Simulation summary

When rhombohedral Mo3Sb2 (molybdenum antimonide) (space group R-3m) is calculated with MACE-MPA-0 (machine-learned potential), the volume is 19.2 Å³ per atom.

We ran WC on orthorhombic Sr2LaTaO6 (strontium lanthanum tantalum oxide) (space group Pmm2) and found that its formation energy is -3.20 eV per atom.

When NbW3TiN5 (space group P3m1) is calculated with PW91, the volume is 10.4 Å³ per atom.

We ran PBEsol on monoclinic SnZnCu2S3Se (space group C2) and found that its volume is 20.2 Å³ per atom.

We ran PBEsol on tetragonal intermetallic FePdNi6 (space group P4/mmm) ((001) plane strained biaxially by +4.5%) and found that its magnetic moment is 0.83 μB per atom.

We ran PBEsol on HgS (space group P63mc) (started as P63mc (form 2)) and found that its elastic constant C44 is 13.27 GPa, its energy relative to the P63mc (form 1) structure is 0.05 meV/atom, its Poisson's ratio (Hill average) is 0.379, its longitudinal speed of sound in a polycrystal is 3.269 km/s, its transverse speed of sound in a polycrystal is 1.441 km/s and its elastic Debye temperature is 164.4 K. As measured, HgS (cinnabar, P3121) has a longitudinal speed of sound of 2.4 km/s and a transverse speed of sound of 1.27 km/s. As measured, HgS (phase not stated) has a Debye temperature of 152 K (calorimetric, extrapolated to 0 K).

We ran PET-OMAD-S (machine-learned potential) on tetragonal BaTiO3 (space group P4mm) (-1% biaxial strain in the (001) plane) and found that its volume is 12.7 Å³ per atom. Measurements on unstrained BaTiO3 (P4mm) find a volume of 12.86 Å³/atom (diffraction).

When monoclinic CoMnTe2S2 (space group Pm) ((001) plane strained biaxially by +2.4%) is calculated with PBE (remark: doubtful), the magnetic moment is 0.31 μB per atom.